Calculated properties

Crystal & Space group & System & Functional & Remark & Result & measured \\
\hline
zinc-blende CdTe & F-43m & - & HSE & - & calculated E$_g$^dir 1.293 eV & band gap 1.5 eV (single crystal, 300 K, photoacoustic absorption edge) \\
Mo$_2$SeTe$_3$ & #156 & +1.5% biaxial strain in the (0001) plane, other dimensions held & PBE+D3(BJ) & - & average distance from each atom to its closest neighbor 2.668 Å; minimum distance from Se to its nearest neighbors 2.566 Å; maximum distance from Se to its first-shell neighbors 2.566 Å & - \\
Al$_3$AsNP & #44 & - & GGA-PBEsol & doubtful & harmonic mean of the directional hole effective masses 0.316 m₀ & - \\
Ta4NbN5 & Amm2 & -3% biaxial strain in the (001) plane & GGA-PBE & - & DOS within ~0.2 eV of E$_F$ 0.056 states/eV per atom; E$_{strain}$ 50.92 meV per atom; average in-plane stress (σ$_{xx}$ + σ$_{yy}$)/2 (tensile > 0) -25.90 GPa & - \\
Te-I & - & - & LDA & without LO-TO splitting & highest optical phonon frequency at Γ 126 cm⁻¹ & highest zone-centre phonon 141 cm⁻¹ (Raman at room temperature) \\
Zn3Cu3Si2 & Pmmm & at 8 GPa & LDA & - & atomic volume 11.9 Å3/atom & - \\
AgAlCl$_6$K$_2$ & #225 & +1.6% biaxial strain in the (001) plane, other dimensions held & LDA & - & m$_e$* 0.30 m₀ & - \\
tetrataenite (FeNi) & - & -2% biaxial strain in the (001) plane & LDA & - & DOS within ~0.2 eV of E$_F$ 0.731 states/eV per atom; average band velocity magnitude at E$_F$ 3.976 10⁵ m/s; spin polarisation of the electronic states near the Fermi level -12.52 %; max. atomic spin moment m$_s$ 2.323 μB & unstrained Fe0.5Ni0.5 (alloy, Fm-3m): ordered moment 2.6 μB (for Fe, neutron diffraction and magnetometry) \\
ZnTaO3 & Pm-3m & - & SCAN & - & DOS within ~0.2 eV of E$_F$ 0.348 states/eV per atom & - \\
zinc-blende GeSi & #216 & at 2 GPa & GFN1-xTB (tight binding) & - & calculated bandgap energy 0.29 eV & Si0.5Ge0.5 (alloy, amorphous): optical gap 1.43 eV (film, hydrogenated a-Si,Ge:H, about 50 at.% Ge, magnetron sputtered, Tauc plot) \\
Ba$_2$O$_6$SnZr & #123 & - & GGA-PBEsol & - & B$_0$ 158 GPa & - \\
HfO$_5$W & #31 & - & r²SCAN & doubtful & harmonic mean of the directional hole effective masses 3.468 m₀ & - \\
PY & #225 & - & GGA-PBEsol & - & calculated density 4.526 g cm⁻³; average distance from each atom to its closest neighbor 2.802 Å; a-axis lattice constant 5.603 Å; average of the 6 shortest interatomic distances from the Y site 2.802 Å & density 4.32 g/cm³ (X-ray), a = 5.661 Å (X-ray diffraction) \\
SnSe & - & sheet, +2.4% biaxial strain in its plane & GGA-PBE & - & average distance from each atom to its closest neighbor 2.714 Å; thickness d from the bottommost to the topmost atom 2.744 Å; minimum distance from Sn to its nearest neighbors 2.714 Å; maximum distance from Sn to its first-shell neighbors 3.397 Å & - \\
FeK$_2$O$_4$Tl$_3$ & #72 & - & PBE+U & - & atomic volume 28.2 Å3/atom & - \\
Hf3TiNb2N6 & P-3m1 & +1.5% biaxial strain in the (0001) plane, other dimensions held & PET-OMat-S (machine-learned potential) & - & E$_{strain}$ 9.023 meV per atom; average in-plane stress (σ$_{xx}$ + σ$_{yy}$)/2 (tensile > 0) 8.383 GPa & - \\
CsF$_3$Sr & #221 & - & r2SCAN+D3(BJ) & - & atomic volume 21.5 Å3/atom & - \\
hexagonal La$_2$O$_3$ & - & +0.75% biaxial strain in the (10-10) plane & GGA-PBEsol & - & E$_{strain}$ 0.571 meV per atom; average in-plane stress (σ$_{xx}$ + σ$_{yy}$)/2 (tensile > 0) 0.895 GPa & - \\
Sn4GeSi3 & R3m & - & GGA-PBE & doubtful: it includes the strain energy of another functional's geometry & ΔE$_f$ 0.21 eV per atom & - \\
Si$_3$Sn & #146 & - & SCAN & - & calculated E$_g$^dir 0.850 eV & - \\
AsIn$_2$Sb & #31 & - & GGA-PBEsol & - & lowest optical phonon frequency at Γ (imaginary shown as negative) 35.56 cm⁻¹ & - \\
GaAlSb2 & R3m & - & LDA & - & atomic volume 28.1 Å3/atom & - \\
Au$_2$CoCuPd$_2$ & #6 & - & EAM (force field) & - & shear modulus (VRH average) 43.59 GPa; polycrystalline Young's modulus (Hill) 120.5 GPa; Poisson's ratio (Voigt–Reuss–Hill average) 0.382; longitudinal wave speed c$_L$ in a polycrystal 4.065 km/s; shear sound speed (polycrystalline) 1.774 km/s; Debye temperature derived from elastic moduli 244.2 K & - \\
t-O$_2$Zr & - & +3% biaxial strain in the (110) plane & GW (G0W0@PBE) & - & calculated E$_g$^dir 5.423 eV & O2Zr (tetragonal, P42/nmc): smallest direct gap 5.87 eV (film, nanostructure, 5 nm layers in Al2O3 nanolaminate, Al2O3 absorption subtracted, optical transmission and reflection) \\
MoSi$_8$Ta$_2$W & #35 & - & GGA-PBEsol & - & DOS within ~0.4 eV of E$_F$ 0.248 states/eV per atom & - \\
Ca$_2$InSe$_5$Y & #36 & - & MACE-MPA-0 (machine-learned potential) & - & shear modulus (VRH average) 17.59 GPa; polycrystalline Young's modulus (Hill) 45.47 GPa; Poisson's ratio (Voigt–Reuss–Hill average) 0.292; longitudinal wave speed c$_L$ in a polycrystal 3.568 km/s; shear sound speed (polycrystalline) 1.934 km/s; Debye temperature derived from elastic moduli 215.2 K & - \\
Hf2ZrRuN4 & Pmmm & - & SCAN & - & atomic volume 11.2 Å3/atom & - \\
2H-Se$_2$W & #194 & +2% uniaxial strain along [1-100], other dimensions held & PBE+D3(BJ) & doubtful & m$_e$* 0.49 m₀ & - \\
C$_4$Cr$_3$Fe & #47 & - & GGA-PBE & - & calculated density 6.345 g cm⁻³; average distance from each atom to its closest neighbor 2.030 Å; a-axis lattice constant 2.880 Å; b-axis lattice constant 4.095 Å; cell parameter along the c axis 5.766 Å; average of the 6 shortest interatomic distances from the Fe site 2.037 Å & - \\
BeGeS$_3$ & #160 & -0.8% biaxial strain in the (0001) plane & PBE+D3(BJ) & - & atomic volume 18.3 Å3/atom & - \\
Co$_3$PtSi$_4$ & #6 & - & PET-OMat-S (machine-learned potential) & - & shear modulus (VRH average) 83.37 GPa; polycrystalline Young's modulus (Hill) 217.3 GPa; Poisson's ratio (Voigt–Reuss–Hill average) 0.303; longitudinal wave speed c$_L$ in a polycrystal 6.106 km/s; shear sound speed (polycrystalline) 3.243 km/s; Debye temperature derived from elastic moduli 462.7 K & - \\
GeO$_6$SiTi & #3 & -3% uniaxial strain along [010] & GGA-PBEsol & - & atomic volume 16.6 Å3/atom & - \\